Computed values

We ran r2SCAN on selenium incorporated on the bromine sublattice (2-fold site) in CsBr3 [R-3m, rhombohedral] (substituted fraction x = 1/24) and found that its calculated widest gap near the Fermi level is 1.242 eV and its calculated gap between filled and empty levels is 0.000 eV.
We ran HSE06 on LiScPb2O6 [R3, rhombohedral] (remark: doubtful) and found that its calculated widest gap near the Fermi level is 2.260 eV.
We ran HSE06 on indium incorporated on the lead sublattice in CsNaPbF6 [P312, trigonal] (x_In = 25%) (remark: doubtful) and found that its calculated widest gap near the Fermi level is 3.007 eV.
When gold incorporated on the tin sublattice in Sr2SnO4 [P42/ncm, tetragonal] (substituted fraction x = 1/4) is calculated with HSE06 (remark: doubtful), the calculated widest gap near the Fermi level is 0.951 eV, the calculated gap between filled and empty levels is 0.951 eV and the net spin moment of the cell is 1 μB. In the lab, undoped Sr2SnO4 (Cmce) shows an optical gap of 4.6 eV (roughly, at an unstated temperature, by optical absorption).
We ran HSE06 on a neutral fluorine vacancy in AgCuF6 [P312, trigonal] (cell size N_atoms = 24) (remark: doubtful: the cells may be in different spin or electronic states, so their differences needn't come from the stated change) and found that its calculated widest gap near the Fermi level is 0.895 eV and its calculated gap between filled and empty levels is 0.895 eV.
We ran HSE06 on copper incorporated on the manganese sublattice in LiMnPO4 [Cmcm, orthorhombic] (substituted fraction x = 1/4) (remark: not the ground state) and found that its calculated widest gap near the Fermi level is 3.208 eV, its calculated gap between filled and empty levels is 0.817 eV, its net spin moment of the cell is 16 μB and its largest spin moment on one atom is 4.598 μB.
We ran HSE06 on rhenium incorporated on the bismuth sublattice (site 1 of 2) in SrBi2O4 [C2/m, monoclinic] (substituted fraction x = 1/8) and found that its calculated widest gap near the Fermi level is 1.681 eV and its calculated gap between filled and empty levels is 1.100 eV.
We ran HSE06 on Li9NS3 [Pm-3m, cubic] and found that its calculated widest gap near the Fermi level is 3.507 eV and its calculated gap between filled and empty levels is 3.507 eV.
We ran HISS on zinc-blende BeS [F-43m] and found that its calculated widest gap near the Fermi level is 4.576 eV and its calculated gap between filled and empty levels is 4.576 eV. Experiment gives it a band gap of 5.5 eV.
When a neutral copper interstitial in CsNbP2O8 [C2/m, monoclinic] (cell size N_atoms = 36) is calculated with HSE06 (remark: doubtful: a hybrid seldom loses a moment, so this one has probably kept a false state from its start), the calculated widest gap near the Fermi level is 3.145 eV, the calculated gap between filled and empty levels is 0.000 eV, the net spin moment of the cell is 0.000 μB and the largest spin moment on one atom is 0.006 μB.
When a neutral manganese vacancy in RbMnCl2Br [I4/mcm, tetragonal] (cell size N_atoms = 40) is calculated with LDA, the calculated widest gap near the Fermi level is 1.146 eV and the calculated gap between filled and empty levels is 0.026 eV.
When arsenic incorporated on the phosphorus sublattice (site 2 of 4) in InAl5P4Sb2 [P1, triclinic] (substituted fraction x = 1/12) is calculated with r2SCAN, the calculated widest gap near the Fermi level is 0.960 eV and the calculated gap between filled and empty levels is 0.960 eV.
We ran HSE06 on orthorhombic BaH4P2O8 and found that its calculated widest gap near the Fermi level is 7.569 eV and its calculated gap between filled and empty levels is 7.569 eV.
When a neutral molybdenum antisite on the vanadium site in VMoF6 [R-3, rhombohedral] (cell size N_atoms = 32) is calculated with r2SCANh, the calculated widest gap near the Fermi level is 1.373 eV, the calculated gap between filled and empty levels is 1.373 eV, the net spin moment of the cell is 21 μB and the largest spin moment on one atom is 2.007 μB.
When iron incorporated on the cobalt sublattice in Rb2RhCo2S4 [Fmmm, orthorhombic] (substituted fraction x = 1/8) is calculated with HSE06, the calculated widest gap near the Fermi level is 1.532 eV, the calculated gap between filled and empty levels is 1.532 eV, the net spin moment of the cell is 13 μB and the largest spin moment on one atom is 2.322 μB.
When a sheet of BiRhBr6 is calculated with HSE03, the calculated widest gap near the Fermi level is 2.576 eV and the calculated gap between filled and empty levels is 2.576 eV.
We ran SCAN0 on a neutral arsenic self-interstitial in ordered K1.5Na0.5CuAs [Pm, monoclinic] (cell size N_atoms = 32) (remark: doubtful) and found that its calculated widest gap near the Fermi level is 1.231 eV and its calculated gap between filled and empty levels is 1.231 eV.
When a neutral O vacancy (4-fold site) in CdVO3 [Pnma] (40-atom cell) is calculated with HSE06, the calculated widest gap near the Fermi level is 2.570 eV, the calculated gap between filled and empty levels is 2.570 eV, the net spin moment of the cell is 8 μB and the largest spin moment on one atom is 0.790 μB.
We ran HSE06 on Ge4SSeTe2 [R3m] and found that its calculated widest gap near the Fermi level is 0.565 eV and its calculated gap between filled and empty levels is 0.565 eV.
We ran DD-r2SCANH on a neutral In vacancy (site 1 of 2) in BaIn2Te4 [P4/nbm] (28-atom cell) and found that its calculated widest gap near the Fermi level is 0.577 eV, its calculated gap between filled and empty levels is 0.278 eV, its net spin moment of the cell is 1 μB and its largest spin moment on one atom is 0.218 μB.
When Ag2CdSiSe3Te [Cm, monoclinic] is calculated with HSE06, the calculated widest gap near the Fermi level is 1.243 eV and the calculated gap between filled and empty levels is 1.243 eV.
When GaAl2As2Sb [P1, triclinic] is calculated with DD-r2SCANH, the calculated widest gap near the Fermi level is 0.981 eV and the calculated gap between filled and empty levels is 0.981 eV.
When Lu3Au3Sb4 [I-43d, cubic] is calculated with HSE06, the calculated widest gap near the Fermi level is 0.997 eV and the calculated gap between filled and empty levels is 0.997 eV.
When CdF2 [P42/mnm] is calculated with DD-RSH-CAM, the calculated widest gap near the Fermi level is 8.641 eV and the calculated gap between filled and empty levels is 8.641 eV. As measured, CdF2 (Fm-3m) has a band gap of 8.0 eV (approximate value).